DFT results

triclinic YVS<sub>4</sub> (#2) | HSE06+D3 (remark: without LO-TO splitting) | top zone-centre optical mode: 550 cm⁻¹
AlSc3GaN5 (R3m) | DFT (PBEsol) | m<sub>e</sub>*: 0.32 m_0
orthorhombic Hf<sub>2</sub>GeSiO<sub>8</sub> (#35), in the unit cell of Hf<sub>2</sub>SnSiO<sub>8</sub> | mTASK | calculated smallest direct gap: 4.313 eV
monoclinic ordered GaTe<sub>0.25</sub>Se<sub>0.75</sub> (#6) | r2SCAN+D3(BJ) | bulk modulus K: 30 GPa
LiCaAs (P63/mmc) | WC | m<sub>e</sub>*: 0.46 m_0
rhombohedral Ni<sub>2</sub>Ag<sub>3</sub> (#166) | PBEsol+SOC (remark: doubtful) | net magnetic moment μ: 0.09 μB per atom
tetragonal LiBeAs (#129), -1.5% equibiaxial strain in (100) | PET-OMat-S (machine-learned potential) | mean atomic volume: 14.1 Å³/atom [measured: unstrained LiBeAs (P4/nmm): volume 14.57 Å³/atom (diffraction)]
orthorhombic HgP<sub>2</sub> (#33) | HSE06 hybrid DFT | calculated smallest direct gap: 2.073 eV
Y6InSnC2 (Fm-3m) | r2SCAN meta-GGA | mean atomic volume: 23.5 Å³/atom
cubic BaSrGe (#216) | DFT (PBEsol) | formation energy from the elements: -0.48 eV atom⁻¹
monoclinic Sn<sub>3</sub>O<sub>2</sub>I<sub>2</sub> (#12) | r2SCAN+rVV10 | m<sub>e</sub>*: 0.32 m_0
trigonal Cd<sub>3</sub>Zn<sub>5</sub>S<sub>6</sub>Se<sub>2</sub> (#156) | HLE17 | calculated band gap E<sub>g</sub>: 1.80 eV
monoclinic Cs<sub>2</sub>Rb<sub>2</sub>AuI<sub>2</sub>Cl (#10) | r2SCAN+D4 | formation energy from the elements: -1.56 eV atom⁻¹
orthorhombic In<sub>3</sub>AlP<sub>3</sub>As (#25) | HSE06 hybrid DFT | calculated smallest direct gap: 1.575 eV
A15 niobium stannide (#223), -2% uniaxial deformation along [111] | MACE-MPA-0 (machine-learned potential) | total energy per atom referenced to zero strain: 3.989 meV per atom | uniaxial stress (tension positive): -3.314 GPa
tetragonal Na<sub>2</sub>SrSiO<sub>4</sub> (#121) | DFT (PBEsol) | bulk modulus K: 75 GPa
Sr3Sc2Cu2O5Te2 (I4/mmm) | r2SCAN meta-GGA | hole eff. mass (directional harmonic avg.): 0.643 m_0
MnCoPtAu (Pmmm) | AM05 (remark: not the ground state) | N(E) within ~0.4 eV of E<sub>F</sub>: 1.155 states/eV per atom | maximum local spin moment: 3.766 μ_B
rhombohedral CdI<sub>2</sub> (cadmium(II) iodide) (#166) | r2SCAN+rVV10 | mean atomic volume: 36.0 Å³/atom [measured: CdI2 (P3m1): volume 35.47 Å³/atom (diffraction)]
chalcopyrite zinc tin arsenide, -0.5% equibiaxial strain in (001) | HSE06 hybrid DFT (remark: without LO-TO splitting) | top zone-centre optical mode: 238 cm⁻¹
hexagonal Zr<sub>6</sub>FeIn<sub>2</sub> (#189) | r2SCAN meta-GGA | mean atomic volume: 21.5 Å³/atom
rhombohedral MgCdZnS<sub>3</sub> (#160) | DFT-LDA | mean atomic volume: 21.9 Å³/atom
orthorhombic BaZnO<sub>2</sub> (barium zincate) (#63), +1% equibiaxial strain in (010) | DFT (PBEsol) | calculated smallest direct gap: 2.243 eV
triclinic MnTiF<sub>6</sub> (manganese(II) hexafluorotitanate) (#2) | HISS | mean atomic volume: 15.6 Å³/atom